Computed values

MgCu2-type ZrFe₂
functional: DFT-PBEsol
remark: doubtful: it includes the strain energy of another functional's geometry
formation energy per atom: -0.32 eV per atom
experiment: formation enthalpy = -75 kJ/mol (give or take 0.021, at 298 K, from a review of thermodynamic studies)

In3PAs2 in P3m1
functional: AM05
remark: doubtful: it includes the strain energy of another functional's geometry
formation energy per atom: -0.21 eV per atom

Mg₂Zn₄S₃Te₃ in No. 156
functional: PET-OMat-S (machine-learned potential)
formation energy per atom: -0.79 eV per atom

SrTiNi₂Sb₂ in No. 160
functional: PET-OMat-S (machine-learned potential)
formation energy per atom: -0.58 eV per atom

TiMo₂NbCo₈ in No. 156
functional: DFT-r2SCAN
remark: doubtful: it includes the strain energy of another functional's geometry
formation energy per atom: -0.02 eV per atom

Ta₂MoRu₃Si₃ in No. 38
functional: BLYP
formation energy per atom: -0.37 eV per atom

HfGeO₄ in No. 125
functional: DFT-r2SCAN
formation energy per atom: -2.86 eV per atom

MoCrC₂S₂ in No. 10
functional: MACE-MPA-0 (machine-learned potential)
formation energy per atom: 0.50 eV per atom

MgGe₂SnTe₅ in No. 156
functional: DFT (LDA)
remark: doubtful: it includes the strain energy of another functional's geometry
formation energy per atom: -0.23 eV per atom

CaZn₂As₂ in No. 164
functional: MACE-MPA-0 (machine-learned potential)
formation energy per atom: -0.66 eV per atom

Ga₂Bi₂Te₃ in No. 166
functional: DFT (LDA)
formation energy per atom: -0.14 eV per atom

Cs₃BiSbCl₉ in No. 156
functional: DFT-PBEsol
formation energy per atom: -1.63 eV per atom

Ti₂WMoSi₄ in No. 6
functional: DFT (LDA)
formation energy per atom: -0.53 eV per atom

Sc2BN3 in P63mc
functional: PET-OMat-S (machine-learned potential)
formation energy per atom: -1.00 eV per atom

AuBiSn2O6 in Pmm2
functional: WC
remark: doubtful: it includes the strain energy of another functional's geometry
formation energy per atom: -1.03 eV per atom

YInB₂N₄ in No. 8
functional: DFT-PBE
formation energy per atom: -0.40 eV per atom

CdHgS2 in R3m
functional: DFT-PBE
formation energy per atom: -0.40 eV per atom

TaWTe₄, two-dimensional crystal
functional: DFT-PBEsol
formation energy per atom: -0.07 eV per atom

Ta₃Si₃CGe₅ in No. 156
functional: DFT-PBEsol
formation energy per atom: 0.40 eV per atom

AuInSe2 in P3m1
functional: DFT-PBEsol
formation energy per atom: -0.21 eV per atom

InGa₃Se₃S in No. 156
functional: PBE+D4
remark: doubtful: it includes the strain energy of another functional's geometry
formation energy per atom: -0.54 eV per atom

Sr₂SnNbO₆ in No. 123
functional: MACE-MPA-0 (machine-learned potential)
formation energy per atom: -2.61 eV per atom

Mo₃NbS₈ in No. 25
functional: PET-OMat-S (machine-learned potential)
remark: doubtful: it includes the strain energy of another functional's geometry
formation energy per atom: -0.89 eV per atom

GaSc3N4 in P-43m
functional: DFT-r2SCAN
formation energy per atom: -1.48 eV per atom